[r²SCAN] La2O3 in P42/nmc: net moment = 0.00 μB/atom
[G0W0 with spin-orbit coupling] Zn5In4As4Te5 in Cmc21: calculated band gap = 0.95 eV
[r²SCAN+U (on a learned potential's structures, which DFT didn't relax again where its forces were small, with any size correction from that potential's own relaxations)] Cu3Mg16O19 in P1 (remark: here with no correction for the supercell's size): migration barrier for O by vacancies along the easiest path = 2.73 eV
[r²SCAN+rVV10] calcite CaCO3 in R-3c, (10-14) surface: semilocal ionisation energy = 6.58 eV, semilocal electron affinity = 0.79 eV
[r²SCAN] Co16MoNb15Sn16 in I-43m: volume = 17.3 Å³/atom
[r²SCAN+U] Mg3NiO4 in Cmmm, neutral Vac_O: change of the net moment by a vacancy = 0.00 μB
[an estimate of Ce³⁺'s light (PBEsol ΔSCF and a learned potential's force constants, scaled to measurement)] BaLiMgN3Si in C2/m: estimated energy of Ce³⁺'s 5d-4f emission = 2.67 eV
[r²SCAN+U] CoO3Th in Pnma: energy of formation = -2.97 eV/atom